DFT results

LDA run on SbGaB₂N₄ (space group No. 38), lattice fixed to that of AlGaB₂N₄ finished: computed band gap = 0.00 eV
B3LYP run on antifluorite silver telluride (remark: doubtful: the run may have ended in a false, metastable or unconverged electronic or spin state) finished: computed band gap = 0.00 eV; vs measured: Ag2Te (P21/c): band gap = 0.05 eV
GFN1-xTB (tight binding) run on AlB₃N₄ (space group No. 44) (remark: doubtful: it relaxed to a cell whose proportions differ from the given one's by over 8%) finished: computed band gap = 0.64 eV
r2SCAN run on WHf (space group No. 221) finished: computed band gap = 0.00 eV
LAK run on Zn₂SSe (space group No. 115) finished: computed band gap = 2.44 eV
PBEsol run on ZrTi2FeNi2 (space group P21/m), +2% biaxial strain in the (001) plane, other dimensions held finished: computed band gap = 0.00 eV
r2SCAN run on AlN (aluminum nitride) finished: computed band gap = 4.88 eV; vs measured: band gap = 6.23 eV (wurtzite)
r2SCAN run on TiNbCo4 (space group R-3m) finished: computed band gap = 0.00 eV